Simulation summary

[RPBE] Li₂Pd₃B (space group P4₃32, no. 212): longitudinal speed of sound = 4.58 km/s, transverse speed of sound = 2.03 km/s, Debye temperature = 282 K; vs measured: Debye temperature = 228 K (from the heat capacity)